Computed values

2H-NaTaS₂ by DD-RSH-CAM with spin-orbit coupling → calculated VBM–CBM gap 1.06 eV
Ta2As4O11 [P-1] by hybrid DFT (HSE06) → calculated VBM–CBM gap 4.45 eV
Ca₇Cu₁₆SnS₁₆ [No. 164] by r2SCANh → calculated VBM–CBM gap 2.22 eV
Rb₂Mo₃O₁₀ [No. 15] by DD-r2SCANH with spin-orbit coupling → calculated VBM–CBM gap 6.95 eV
LuMg₂₄Al₁₅N₃₂ [No. 1] by r2SCANh → calculated VBM–CBM gap 3.97 eV
CdSn₂O₅ [No. 63] by hybrid DFT (HSE06) → calculated VBM–CBM gap 2.14 eV
PbYCuS₃ [No. 62] by hybrid DFT (HSE06) → calculated VBM–CBM gap 2.49 eV
GeTe3 [Pmm2] by hybrid DFT (HSE06) → calculated VBM–CBM gap 0.00 eV
P₂Te₂O₉ [No. 9] by hybrid DFT (HSE06) → calculated VBM–CBM gap 5.05 eV [measured: band gap = 4.3 eV]
Ga3Ir(NO2)4(NO3)16 [P1] by r2SCAN+rVV10 → calculated VBM–CBM gap 0.90 eV
Ho2O3 [C2/m] by hybrid DFT (HSE06) (remark: 4f levels left out) → calculated VBM–CBM gap 5.63 eV [measured: Ho2O3 (Ia-3): band gap = 5.3 eV]
HfAs [No. 63] by DFT (r2SCAN) → calculated VBM–CBM gap 0.00 eV